BiSb3Te6 (R3m) / SCAN0 / calculated band-gap energy 0.97 eV [lab value: BiSb3Te6 (alloy, R-3m): band gap = 0.17 eV (FTIR absorption edge)]
KInS (P21/m), +3% biaxial strain in the (001) plane / DFT-LDA / calculated band-gap energy 0.73 eV
FeGaMn2 (P4/mmm) / HSE06 hybrid DFT (remark: doubtful: it relaxed to a cell whose proportions differ from the given one's by over 8%) / calculated band-gap energy 0.00 eV
corundum-type O3V2 (R-3c) / HSE06 hybrid DFT (remark: doubtful) / calculated band-gap energy 1.10 eV [lab value: O3V2 (C2/c): band gap = 0.6 eV (at an unstated temperature)]
Ag2AuCo (R3m), using the PtAuAg2 cell parameters / SOGGA / calculated band-gap energy 0.00 eV
CdPb4STe4 (R-3m), under biaxial strain of -0.8% in the (0001) plane / DD-r2SCANH / calculated band-gap energy 0.79 eV
CdKP (P63/mmc) / DFT-LDA / calculated band-gap energy 0.39 eV
C2GeSi5 (Pmm2), uniaxial strain ∥ [100]: +2.4% / r2SCAN meta-GGA / calculated band-gap energy 0.00 eV
CaRh3SrZn (R3m) / HSE06 hybrid DFT / calculated band-gap energy 0.00 eV
AuScSe2 (P-3m1) / rSCAN / calculated band-gap energy 0.54 eV
BaMg4Sr (F-43m) / SCAN / calculated band-gap energy 0.00 eV
Ca2GeHg (I4/mmm) / r2SCAN meta-GGA / calculated band-gap energy 0.00 eV
Al4GaP5 (I-4), +1% (110) biaxial strain, out-of-plane dimension fixed / TM (remark: doubtful: the cell isn't fully relaxed) / calculated band-gap energy 1.54 eV
Br2ClIn (Cm) / B1WC / calculated band-gap energy 3.91 eV
LaHBr2 (P63/mmc) / evGW0@PBEsol / calculated band-gap energy 6.81 eV
FLaSe (R-3m), using the LaSF cell parameters / HSE06 hybrid DFT / calculated band-gap energy 3.23 eV [lab value: unstrained FLaSe (P4/nmm): band gap = 2.2 eV]
F (P21/c) / PBEsol0 / calculated band-gap energy 6.40 eV
Ca2AgO6I (R3), +4.5% uniaxial strain along [1-100], other dimensions held / evGW0@r2SCAN / calculated band-gap energy 3.71 eV
B2CdGeO6 (R-3), using the MgB2GeO6 cell parameters / GW (G0W0@r2SCAN) / calculated band-gap energy 7.17 eV
BiGaTe2 (R-3m) / HSE06 hybrid DFT / calculated band-gap energy 0.37 eV
NaSrCaInBr6 (R3), on the lattice of NaCaCdInBr6 / r2SCAN+SOC / calculated band-gap energy 3.34 eV
NiAs-type ScTe, under biaxial strain of +2% in the (11-20) plane / HISS / calculated band-gap energy 0.00 eV
Ag2CdPbO4 (I-42m) / HSEsol / calculated band-gap energy 0.00 eV
CaGa2Pt4Sr3 (C2) / HISS / calculated band-gap energy 0.00 eV